{"formula": "Cr2O13V4", "sg": "No. 69", "xc": "r2SCAN", "magnetization M [μB/atom]": 0.32}
{"formula": "MoO4Se", "sg": "No. 10", "case": "under 7.5 GPa", "xc": "PBEsol", "magnetization M [μB/atom]": 0.00}
{"formula": "Fe2MnNi6Pt3", "sg": "No. 25", "xc": "PBEsol", "magnetization M [μB/atom]": 1.21}
{"formula": "Li8O6V", "sg": "No. 148", "case": "ε_biax = +2.25% in the (0001) plane, all other strains zero", "xc": "PW91", "magnetization M [μB/atom]": 0.07}
{"formula": "CoFeMn", "sg": "No. 107", "case": "shear strain of +1.12% between the [100] and [001] directions", "xc": "PBEsol", "remark": "doubtful", "magnetization M [μB/atom]": 0.42}
{"formula": "FeNb2O8V", "sg": "No. 44", "xc": "r2SCAN", "magnetization M [μB/atom]": 0.25}
{"formula": "O9P2Sr2V", "sg": "No. 9", "xc": "r2SCAN", "magnetization M [μB/atom]": 0.07}
{"formula": "AlCoCuIr", "sg": "No. 119", "xc": "PBEsol", "magnetization M [μB/atom]": 0.43}
{"formula": "AuMn", "sg": "Pm-3m", "xc": "r2SCAN", "magnetization M [μB/atom]": 0.00}
{"formula": "Ba2Ni6P6Sr", "sg": "No. 71", "xc": "PBE", "magnetization M [μB/atom]": 0.00}
{"formula": "ilmenite-type GeMnO3", "sg": "No. 148", "case": "-2% [0001] uniaxial strain", "xc": "PBE", "magnetization M [μB/atom]": 0.00}
{"formula": "Mn2O14Tl3V3", "sg": "No. 157", "xc": "PBE+U", "magnetization M [μB/atom]": 0.18}
{"formula": "CoFe2Pt", "sg": "No. 38", "case": "+3% [001] uniaxial strain", "xc": "PBE", "magnetization M [μB/atom]": 1.91}
{"formula": "BeCu4O6", "sg": "No. 166", "xc": "rSCAN", "remark": "doubtful", "magnetization M [μB/atom]": 0.00}
{"formula": "FeLiS2", "sg": "No. 164", "xc": "vdW-DF-cx", "magnetization M [μB/atom]": 0.25}
{"formula": "CoKO2", "sg": "No. 67", "case": "+2% (001) biaxial strain", "xc": "LDA", "magnetization M [μB/atom]": 0.00}
{"formula": "Eu2In6Pb2Rh", "sg": "No. 123", "xc": "PBE+U", "magnetization M [μB/atom]": 0.00}
{"formula": "ErS", "sg": "No. 216", "case": "-1.5% (001) biaxial strain", "xc": "PBE", "magnetization M [μB/atom]": 1.16}
{"formula": "CoVN2", "sg": "R-3m", "xc": "PBEsol", "magnetization M [μB/atom]": 0.38}
{"formula": "tetrataenite (FeNi)", "case": "+2% (001) biaxial strain", "xc": "AM05", "magnetization M [μB/atom]": 1.62, "experiment": "unstrained Fe0.5Ni0.5 (alloy, Fm-3m): saturation moment per atom = 1.65 μB (magnetisation)"}
{"formula": "FeCoCu", "sg": "P3m1", "xc": "rSCAN", "magnetization M [μB/atom]": 1.46}
{"formula": "AsP6Ru16V6", "sg": "No. 225", "xc": "PBE", "magnetization M [μB/atom]": 0.00}
{"formula": "MgAg5VO6", "sg": "P-31c", "xc": "r2SCAN", "magnetization M [μB/atom]": 0.00}
{"formula": "WVS2Te2", "sg": "P3m1", "xc": "r2SCAN+rVV10", "magnetization M [μB/atom]": 0.17}
{"formula": "NiAs-type CrTe", "sg": "No. 194", "case": "+2% [11-20] uniaxial strain, lateral dimensions fixed", "xc": "HSE06", "magnetization M [μB/atom]": 2.00, "experiment": "unstrained CrTe (hexagonal pyrrhotite structure, P63/mmc): saturation moment per atom = 1.2 μB (0 K)"}
{"formula": "CoNi3O4", "sg": "No. 10", "case": "-0.75% [100] uniaxial strain", "xc": "PBE+U", "magnetization M [μB/atom]": 0.12}
{"formula": "EuMnSi", "sg": "No. 62", "xc": "PBE+U", "magnetization M [μB/atom]": 1.43}
{"formula": "BiFe2P", "sg": "No. 187", "xc": "LAK", "magnetization M [μB/atom]": 1.18}
{"formula": "CaO6Ru2Sr", "sg": "No. 121", "case": "under 8 GPa", "xc": "LDA", "magnetization M [μB/atom]": 0.18}
{"formula": "MnS", "sg": "No. 166", "case": "-3.6% (0001) biaxial strain", "xc": "PBE+U", "magnetization M [μB/atom]": 0.00}
{"formula": "NbVO4", "sg": "Cmmm", "xc": "PBE", "magnetization M [μB/atom]": 0.32}
{"formula": "Co8Mo2NiTa", "sg": "No. 25", "xc": "PBEsol", "magnetization M [μB/atom]": 0.00}